First-principles data

When Co3Mn (P-6m2) is calculated with BEEF-vdW (remark: doubtful), the V/N is 10.8 Å³/atom.
When Al2Zr2TeSe (#99) is calculated with DFT-LDA, the V/N is 20.8 Å³/atom.
We ran MACE-MPA-0 (machine-learned potential) on Mg2VO3 (#71) and found that its V/N is 10.3 Å³/atom.
When Ca3SnF2 (#63) (1.5 GPa) is calculated with HSE, the V/N is 22.4 Å³/atom.
When SiF4 (#15) (biaxial ε∥ = +2%, (001) plane) is calculated with HSE06+D3, the V/N is 15.5 Å³/atom. Measurements on unstrained SiF4 (I-43m) find a volume of 15.83 Å³/atom (diffraction).
We ran MACE-MPA-0 (machine-learned potential) on Au8Zn2Sn (#12) and found that its V/N is 18.1 Å³/atom.
We ran r²SCAN on Co3Si (#221) (FM spin arrangement) (remark: doubtful) and found that its V/N is 10.9 Å³/atom.
When PdNiSn2 (P4mm) (+4.5% biaxial strain in the (001) plane) is calculated with GGA-PBEsol, the V/N is 18.7 Å³/atom.